Calculations on NiAs-type PtSn (P6_3/mmc, No. 194) (-1.5% biaxial strain in the (0001) plane) with SG4 yield a volume of 19.5 Å³/atom. Measurements on unstrained PtSn (P63/mmc) find a volume of 19.81 Å³/atom (diffraction).

With MACE-MPA-0 (machine-learned potential), we obtain for LuAl3O6 (R3, No. 146) a bulk modulus of 192 GPa.

With DFT-LDA, we obtain for CaCd2ZnTe4 (R3m) (remark: without LO-TO splitting) a highest zone-center phonon of 234 cm-1.

With HSE, we obtain for ZrMn2O6 (P-31m, No. 162) (at 2.5 GPa) (remark: not the ground state) a magnetic moment of 0.67 μB/atom.

Calculations on rhombohedral ZnIn2S4 (R3m) (+1.5% biaxial strain in the (0001) plane, other dimensions held) with r2SCAN+D3(BJ) (remark: without LO-TO splitting) yield a highest zone-center phonon of 366 cm-1.

With GGA-PBEsol, we obtain for Rh2InSn3 (Fmm2, No. 42) a density of states within about 0.2 eV of the Fermi level of 0.446 states/eV per atom.

With GGA-PBEsol, we obtain for TaWCN (Pm, No. 6) a volume of 10.5 Å³/atom.

With r²SCAN, we obtain for HfZrCo4 (F-43m, No. 216) a formation energy of -0.17 eV/atom.

With DFT-LDA, we obtain for ZrNi2P2 (I4/mmm, No. 139) a volume of 12.5 Å³/atom.

Calculations on Sn2PbSi5 (Cm, No. 8) with MACE-MPA-0 (machine-learned potential) yield a shear modulus (Hill average) of 22.82 GPa, a Young's modulus (Hill average) of 60.77 GPa, a highest zone-centre vibration of the computed cell of 399.2 cm⁻¹, an energy of mixing from Sn3Si5 and Pb3Si5 in the Cm structure of 3.059 meV/atom, a Poisson's ratio (Hill average) of 0.332 and a longitudinal speed of sound in a polycrystal of 4.403 km/s.

With rVV10, we obtain for ZrVBr6 (P-31m) a volume of 29.8 Å³/atom.

With SCAN, we obtain for IrPt4 (I4/m, No. 87) a volume of 14.5 Å³/atom.

With r²SCAN, we obtain for MgZrTiO5 (Cmc2_1, No. 36) a volume of 12.4 Å³/atom.

With HSE, we obtain for NiCu (Pm-3m, No. 221) a formation energy of 0.16 eV/atom.

With r²SCAN, we obtain for Ba4Cd2Sb3P (Cm, No. 8) (on the lattice of Ba4Zn2Sb3P) (remark: without LO-TO splitting) a highest zone-center phonon of 245 cm-1.

Calculations on Sr2RuCdO6 (C2/m, No. 12) with HSE yield a formation energy of -1.73 eV/atom.

With DSH, we obtain for Ga3AsN2 (Cmc2_1, No. 36) a computed smallest direct gap of 2.472 eV.

With MACE-MPA-0 (machine-learned potential), we obtain for Au2As (Fm-3m, No. 225) a lowest optical phonon at the zone centre (negative if imaginary) of 64.26 cm⁻¹.

With r²SCAN, we obtain for Cd3Se2Te (Pmm2, No. 25) a formation energy of -0.69 eV/atom.

Calculations on Al3InN2PAs (P1) with CHGNet 0.3.0 (machine-learned potential) yield a highest zone-centre vibration of the computed cell of 421.4 cm⁻¹ and an energy of mixing from In4N2PAs and Al4N2PAs in the I-4 structure of -36.96 meV/atom.

Calculations on Fe6IrRh2Au3 (C2/m) with r²SCAN yield a density of states within about 0.4 eV of the Fermi level of 0.569 states/eV per atom, a spin polarisation near the Fermi level of -53.27 %, a highest zone-centre vibration of the computed cell of 247.4 cm⁻¹, a largest spin moment on one atom of 3.298 μB and an energy of mixing from Fe2RhAu and Fe2IrAu in the P4/mmm structure of -7.785 meV/atom.

Calculations on wulfenite (lead molybdate) (at 3 GPa) with r²SCAN yield a lattice constant a of 5.402 Å, a lattice constant c of 11.86 Å, a density of 7.047 g/cm³, a mean distance to the nearest neighbour of 1.907 Å, a shortest distance from Pb to its first shell of neighbours of 2.573 Å and a longest distance from Pb to its first shell of neighbours of 2.599 Å. Measurements on PbMoO4 (scheelite, I41/a) at ambient pressure find a density of 6950 kg/m³, or 6.95 g/cm³ (298 K). Measurements on PbMoO4 (wulfenite, I41/a) at ambient pressure find a = 5.43, c = 12.11 Å.

With r²SCAN, we obtain for ZnGa2SSe3 (P1, No. 1) a lattice constant a of 5.498 Å, a lattice constant b of 5.516 Å, a lattice constant c of 6.636 Å, a density of 4.805 g/cm³, a mean distance to the nearest neighbour of 2.357 Å and a mean distance from Se to its 3 nearest neighbours of 2.432 Å.

Calculations on RuCoAl2 (Cmmm, No. 65) with GAM yield a density of states within about 0.2 eV of the Fermi level of 0.715 states/eV per atom.

Calculations on Mg4LaZn3 (P4/mmm, No. 123) with HISS yield a volume of 23.0 Å³/atom.

Calculations on B2 PdIn (+2.25% uniaxial strain along [111], other dimensions held) with MACE-MPA-0 (machine-learned potential) (remark: without LO-TO splitting) yield a highest zone-center phonon of 128 cm-1.

With MS-B86bl, we obtain for Cs2AgAuTe2 (Amm2, No. 38) a volume of 38.6 Å³/atom.

With optB88-vdW, we obtain for L12 Pt3Ag (+2% uniaxial strain along [110], other dimensions held) a density of states within about 0.2 eV of the Fermi level of 1.000 states/eV per atom, a mean Fermi velocity of 3.890 10⁵ m/s, an energy relative to the unstrained cell of 5.524 meV/atom and a uniaxial stress, positive in tension of 5.103 GPa.

With GGA-PBEsol, we obtain for CsRb2SbF6 (R3) an electron effective mass of 2.02 m_e.

With r2SCAN+D3(BJ), we obtain for HfNb2MoO6 (R3, No. 146) (on the lattice of HfV2MoO6) (remark: doubtful: the cells may be in different spin or electronic states, so their differences needn't come from the stated change) a computed band gap of 0.00 eV.

With GGA-PBEsol, we obtain for hexagonal chromium disilicide (-1.2% uniaxial strain along [0001]) a lowest optical phonon at the zone centre (negative if imaginary) of 205.4 cm⁻¹, a mean lattice thermal conductivity at 300 K of 25.73 W/(m K), a lattice thermal conductivity across the c axis at 300 K of 21.97 W/(m K), a lattice thermal conductivity along the c axis at 300 K of 33.26 W/(m K) and a mean lattice thermal conductivity at 300 K with a single isotope of each element of 27.17 W/(m K). Measurements on unstrained CrSi2 (P6222) find a thermal conductivity of 6.28 W/(m K), a thermal conductivity of 10.5 W/(m K) (single crystal, in the basal plane, 300 K, less the electrons' part) and a thermal conductivity of 14.5 W/(m K) (single crystal, along c, 300 K, less the electrons' part).

With r²SCAN, we obtain for Cd2Zr3O8 (C2/m, No. 12) a volume of 14.2 Å³/atom.